Ac1 Br1 S1 [P4/nmm, No. 129] was studied in HSE06 hybrid DFT, where its calculated energy gap equals 4.2 eV.
S1 V1 [P-6m2, No. 187] (in the TiS lattice) was studied in DFT (PBEsol), where its resistivity ρ at 300 K equals 23 μΩ·cm.
Within HSE06 hybrid DFT, Ag3 P1 Y1 [P4mm, No. 99] is found to have a calculated energy gap of 0.0 eV.
Within PET-OMAD-S (machine-learned potential), Au1 Ca2 Sb1 [Fm-3m, No. 225] is found to have a bulk elastic modulus of 48 GPa.
Within vdW-DF3-opt2, Au1 Cu1 Zr2 [P4/mmm, No. 123] (remark: doubtful) is found to have an electronic density of states near the Fermi level (within about 0.2 eV) of 1.139 states/eV per atom.
gray tin (Sn) was studied in DFT (PBEsol), where its volume equals 35 A^3/atom. Measurements on it find a volume of 34.19 Å³/atom (diffraction).
Within r2SCAN meta-GGA, Li3Tl2Br5 [C2/m] (+1% biaxial strain in the (001) plane) (remark: without LO-TO splitting) is found to have a highest-frequency Γ mode without LO–TO splitting of 339 cm⁻¹.
Within MACE-MPA-0 (machine-learned potential), Au1 Ni2 Si1 [I4/mcm, No. 140] is found to have a volume of 13 A^3/atom.
Within r2SCAN meta-GGA, Al1 Nb8 [Fmmm, No. 69] is found to have a calculated energy gap of 0.0 eV.
Within r2SCAN+SOC, ScZrCu2 [P4mm] is found to have an enthalpy of formation of -0.1 eV/atom.
Be3 Cd2 S4 Se2 Zn1 [P1, No. 1] was studied in r2SCAN meta-GGA, where its mean bond length at the Zn site for 4-fold coordination equals 2.350 angstrom.
Within DFT (PBEsol), CuAlS2 [R-3m] is found to have an ω_max(Γ) of the simulation cell of 484.2 cm⁻¹.